DFT results

Ni4AgCuSn2 (space group R-3m), -1.5% biaxial strain in the (10-10) plane | PBE | mean atomic volume 14.0 Å³/atom
MgRhGe3 (space group I4mm) | PET-OMat-S (machine-learned potential) | mean atomic volume 18.7 Å³/atom
Al4Sb3As (space group Amm2) | r2SCAN | calculated smallest direct gap 0.815 eV
SiO2 (space group P6222), +3% biaxial strain in the (10-10) plane | PBE (remark: doubtful) | harmonic mean of the directional hole effective masses 2.408 m_0
Ti (space group P6/mmm), at 8 GPa | PET-OMAD-S (machine-learned potential) (remark: without LO-TO splitting) | top zone-centre optical mode 220 1/cm
KBiHf2O6 (space group Pmm2), uniaxial strain ∥ [010]: +3% | PW91 | calculated electronic band gap 3.27 eV
PbZnSeTe (space group R3m), on the lattice of CdZnSeTe | PBEsol (remark: doubtful: the gap is so narrow that the bands may be crossed or inverted) | calculated electronic band gap 0.06 eV
CuGe2SnO5 (space group P3m1), +1.5% [1-100] uniaxial strain, lateral dimensions fixed | rev-vdW-DF2 | mean nearest-neighbour distance 2.022 angstrom | shortest Sn–neighbor distance in the first coordination shell 2.100 angstrom | maximum first-shell bond length around tin 2.134 angstrom
CaCdSSe (space group Pmm2) | PBE | ΔEf -1.20 eV/atom
Ga6AlAs6Sb (space group Cm), +1.6% (001) biaxial strain | PBEsol | strain energy Es 4.479 meV atom⁻¹ | average in-plane stress (tensile positive) 1.881 GPa
Co6ZrSiGe5 (space group P6mm), -1.5% (0001) biaxial strain | PBEsol | strain energy Es 7.230 meV atom⁻¹ | average in-plane stress (tensile positive) -6.126 GPa
WMo2ReS8 (space group Pmm2), uniaxial strain ∥ [001]: +0.75% | PBE+D3(BJ) | lattice parameter a 3.133 angstrom | length of lattice vector b 12.06 angstrom | c-axis length 5.498 angstrom | crystal density 6.545 g/cc | mean nearest-neighbour distance 2.395 angstrom | shortest W–neighbor distance in the first coordination shell 2.403 angstrom
tantalum phosphide (space group P-6m2) | PBEsol | mean atomic volume 15.5 Å³/atom
CsVMo2O8 (space group P-3m1), at 4 GPa | PBEsol | net magnetic moment μ 0.17 μB per atom
Sn3Pb3Si2 (space group Pmm2) | PBEsol | mean atomic volume 32.9 Å³/atom
ScBa2TaO6 (space group P4/mmm), P4/mmm chemical order, 33% hetero-pairs | HSE06 | calculated electronic band gap 2.39 eV [experimental value: ScBa2TaO6 (Fm-3m): band gap 4.66 eV (powder, diffuse reflectance)]